Calculated properties

formula; space group; system; method; remark; result; lab value
BaCa2SeO6; R-3; -; PBEsol; -; volume 14 Å3/atom; -
tetragonal TiCu4Te4; I-42m; uniaxial strain ε = +1.5% along [110]; LDA; -; "strain energy 1.332 meV/atom; uniaxial stress (tension positive) 1.253 GPa"; -
fct PtFe; -; -; r2SCAN; without LO-TO splitting; highest phonon wavenumber at q = 0 (without LO–TO splitting) 238 cm⁻¹; -
CdZn3Hg2S5Se; Cm; -; PBEsol; -; calculated VBM–CBM gap 0.4 eV; -
Y2AlN3; Immm; +1.6% biaxial strain in the (010) plane; r²SCAN+D3(BJ)-ATM; -; volume 13 Å3/atom; -
FeAs2; Pnnm; at 2 GPa; PET-OMAD-S (machine-learned potential); -; volume 15 Å3/atom; FeAs2 (Pnnm) at ambient pressure: volume 15.24 Å³/atom (diffraction)
rhombohedral PtSnTiS6; R3; at a pressure of 8 GPa; r²SCAN+D3(BJ); -; volumetric change -13.82 %; -
rhombohedral CaAg4P2; R-3m; -; TM; -; electronic density of states near the Fermi level (within about 0.2 eV) 0.105 states/eV per atom; -
tetragonal TaTi2ZrGe2; P4mm; -; PBEsol; -; "electronic density of states near the Fermi level (within about 0.2 eV) 0.708 states/eV per atom; polycrystalline shear modulus in the Voigt-Reuss-Hill approximation 73.58 GPa; modulus of elasticity (Hill average) 191.1 GPa; elastic stiffness coefficient c11 210.7 GPa; elastic stiffness coefficient c12 153.5 GPa; elastic stiffness coefficient c13 96.04 GPa"; -
hexagonal SnSiO4; P63; -; optB88-vdW; -; volume 19 Å3/atom; -
Sr4Ti3O10; I4/mmm; +0.8% biaxial strain in the (110) plane; r2SCAN; -; volume 13 Å3/atom; -
cubic Sn2Ag; Fm-3m; constrained to the CuSn2 lattice; PET-OMat-S (machine-learned potential); without LO-TO splitting; highest phonon wavenumber at q = 0 (without LO–TO splitting) 146 cm⁻¹; -
orthorhombic Al2V; Cmmm; -; PBEsol; -; "longitudinal acoustic velocity (polycrystalline average) 7.681 km s⁻¹; S-wave velocity of the polycrystalline material 4.476 km s⁻¹; Debye temperature (elastic) 609.1 K"; -
cubic Au3V; Pm-3m; -; r2SCAN; -; avg. Fermi velocity v_F 3.369 10⁵ m/s; -
Zr2AuCu; P4/mmm; -; PET-OMat-S (machine-learned potential); "doubtful: it relaxed to a cell whose proportions differ from the given one's by over 8%; without LO-TO splitting"; highest phonon wavenumber at q = 0 (without LO–TO splitting) 178 cm⁻¹; -
orthorhombic Pt2W; Immm; at a pressure of 4 GPa; HSE06; -; frequency of the lowest Γ-point optical mode (negative values denote imaginary frequencies) 117.1 cm⁻¹; -
tetragonal Zn3Ni2Rh; P4/mmm; -; r2SCAN; -; "lattice constant a 2.923 Å; c-axis length 8.534 Å; density ρ 9.483 g/cc; average nearest-neighbor distance ⟨d_NN⟩ 2.495 Å"; -
trigonal TlSbTeO6; P312; +1% (0001) biaxial strain; HSEsol; -; calculated VBM–CBM gap 2.7 eV; -
cubic perovskite FeSrO3; -; uniaxial strain ε = +1.5% along [001]; r²SCAN+rVV10; -; "electronic density of states near the Fermi level (within about 0.2 eV) 0.165 states/eV per atom; DOS spin polarization near E_F 14.83 %; largest local magnetic moment (spin contribution) 3.363 μ_B; strain energy 1.410 meV/atom; uniaxial stress (tension positive) 2.917 GPa"; unstrained FeSrO3 (cubic perovskite, Pm-3m): ordered moment 2.7 μB (for Fe, spiral order, near-stoichiometric oxygen)
Hf2ZrN; Immm; on the lattice of Hf2TiN; TM; -; "electronic density of states near the Fermi level (within about 0.2 eV) 0.620 states/eV per atom; avg. Fermi velocity v_F 3.710 10⁵ m/s"; -
orthorhombic Al2Ga2N3Sb; Cmm2; -; vdW-DF-cx; doubtful: it includes the strain energy of another functional's geometry; heat of formation -0.4 eV per atom; -
rhombohedral La2Ge2Se; R-3m; at a pressure of 4 GPa; r2SCAN; -; frequency of the lowest Γ-point optical mode (negative values denote imaginary frequencies) 99.02 cm⁻¹; -
hexagonal Al3AuCa3Ge2; P-62m; -; PBEsol; -; volume 20 Å3/atom; -
orthorhombic GaCu2Sr2; Immm; -; PET-OMAD-S (machine-learned potential); -; K_0 32 GPa; -